DFT results

[PBEsol] BePd₂ (I4/mmm) (remark: without LO-TO splitting): top optical phonon = 444 cm-1
[PBEsol] HfNi2Si2 (I4/mmm) (remark: without LO-TO splitting): top optical phonon = 522 cm-1
[PW91] YGaN₂ (P4̄m2) (remark: without LO-TO splitting): top optical phonon = 578 cm-1
[PBEsol] RuNbN2 (P-3m1) (remark: without LO-TO splitting): top optical phonon = 658 cm-1
[PBEsol] TiAlN₂ (P4/mmm) (remark: without LO-TO splitting): top optical phonon = 599 cm-1
[PBEsol] 2H-AgGaO2 (P63/mmc) (remark: without LO-TO splitting): top optical phonon = 684 cm-1; vs observed: AgGaO2 (3-layer polytype, R-3m): highest zone-centre phonon 674 cm⁻¹ (powder, Raman)
[PBEsol] LiCoSe₂ (R3̄m) (remark: without LO-TO splitting): top optical phonon = 271 cm-1
[PBEsol] CdHgTe₂ (P4̄m2) (remark: without LO-TO splitting): top optical phonon = 147 cm-1